Simulation summary

## La3Al5O12 (Ia-3d)
DFT-r2SCAN results
density: 5.18 g/cm3
ΔE vs. competing phases: 70 meV atom⁻¹
E_coh per atom: 6.66 eV per atom

## Na2GeS3 (P2_1/c)
r²SCAN+rVV10 results
cell volume per atom: 22.8 Å³ per atom

## Pt4Ag (I4/m), (101)-oriented surface
DFT-r2SCAN results
surface energy: 1.88 J/m²

## BaCa3Ti8F40 (Cm), (011)-oriented surface
DFT-r2SCAN results
surface energy: 0.22 J/m²

## VS (P63/mmc), interstitial F
DFT-r2SCAN results
remark: with the framework broken
binding energy for single-F insertion: 0.59 eV

## B3 AlSb
DD-RSH-CAM results
calculated fundamental gap at the DD-RSH-CAM level: 1.80 eV
measured: band gap 1.6 eV (300 K)

## La3Mg4Si4 (Immm)
DFT-r2SCAN results
bulk modulus K: 65 GPa

## AlAsO3 (R-3), (11-20)-oriented surface
HSE06, as a correction to r²SCAN+rVV10 results
HSE06-calculated ionization energy (IE): 7.38 eV
HSE06 electron affinity: 2.29 eV

## D0a NbPt3
r²SCAN+rVV10 results
formation energy per atom: -0.73 eV per atom

## Li2Pd2H (P4/mmm)
DFT-PBEsol results
bulk modulus K: 84 GPa

## In3AsP2 (Cc)
QSGW with the vertex results
E_g (QSGW with vertex corrections): 1.18 eV
lowest direct QP bandgap (QSGW incl. vertex correction): 1.18 eV

## Hf4C3O (Pm), NM calculation
DFT-r2SCAN results
calculated band gap E_g: 0.00 eV

## Ag4Zn7In4SnTe16 (I-4)
DFT-HSE06 results
total magnetic moment per atom: 0.00 μB per atom

## Mn4Fe3Al (Fmmm)
DFT-r2SCAN results
cell volume per atom: 12.6 Å³ per atom

## CaAcZn2 (Fm-3m)
DFT-r2SCAN results
density: 6.04 g/cm3
ΔE vs. competing phases: -21 meV atom⁻¹
E_coh per atom: 2.42 eV per atom
DOS at the Fermi level: 0.64 per eV per atom

## ScNiSn (P-62m)
DFT-r2SCAN results
cell volume per atom: 17.5 Å³ per atom
measured: ScNiSn (Pnma): volume 18.03 Å³/atom (diffraction)

## La3Pd4Zn4 (Immm), neutral lanthanum monovacancy
DFT-r2SCAN results
vacancy-induced change in total magnetic moment: 0.00 μ_B

## Gd11YAl20O48 (F222)
DFT-r2SCAN results
formation energy per atom: -3.52 eV per atom

## paraelectric LiNbO3 (R-3c)
DD-r²SCANH with spin-orbit coupling results
calculated band gap E_g: 4.40 eV
measured: LiNbO3 (trigonal, R3c): band gap 4.0 eV

## CuCd2GaTe4 (I-42m), (110)-oriented surface
HSE06, as a correction to r²SCAN+rVV10 results
HSE06-calculated ionization energy (IE): 5.42 eV
depth of the HSE06 conduction band edge below the vacuum level at the most stable surface: 4.08 eV

## AgGaTeS (Cc)
DFT-HSE06 results
cell volume per atom: 26.0 Å³ per atom

## Ge3Se4 (C2/m)
r²SCAN+rVV10 results
total magnetic moment per atom: 0.00 μB per atom

## orthorhombic antiperovskite Ca3SiO (Pnma), arsenic at an interstitial site
the study of a defect (r²SCAN, against HSE06's band edges) results
defect formation enthalpy at mid-gap E_F under the growth conditions most favourable to the defect: 2.57 eV
formation energy of the interstitial with the Fermi level at midgap, referenced to the pure element: -0.23 eV

## Li4Ca3Si2N6 (C2/m)
DFT-r2SCAN results
formation energy per atom: -1.16 eV per atom

## Sc3CuGa2 (Cmcm)
DFT-r2SCAN results
remark: the magnetic order is undecided
total magnetic moment per atom: 0.00 μB per atom

## C15 HfMo2
DFT-r2SCAN results
modulus of elasticity in shear: 71 GPa
Young's modulus (Y): 192 GPa

## Al2TeSe4 (I4/m)
evGW0 results
calculated band gap E_g: 2.68 eV

## Fe2Sn13 (P-1)
DFT-r2SCAN results
maximum local magnetic moment: 1.86 μ_B
μ_0M: 0.00 T
magnitude of the spin polarisation of the Fermi-level density of states: 0.00 %
energy change from FM to the most stable non-FM ordering: -5 meV per magnetic atom

## 1T-PtSe2
vdW-DF-cx results
cell volume per atom: 20.0 Å³ per atom
measured: volume 20.18 Å³/atom (diffraction)

## NaB3 (P4/mbm), germanium on the boron site
the study of a defect (r²SCAN, against HSE06's band edges) results
defect formation enthalpy at mid-gap E_F under the growth conditions most favourable to the defect: 2.64 eV
ΔH_f of the defect at E_F = E_VBM + E_g/2 on its energetically preferred site, in its most favorable growth limit: 2.64 eV

## Cd4MnIn2Te8 (I-4m2)
r²SCAN+rVV10 results
modulus of elasticity in shear: 14 GPa
Young's modulus (Y): 37 GPa

## Ba6SrZr(BO3)6 (R-3)
DFT-r2SCAN results
total magnetic moment per atom: 0.00 μB per atom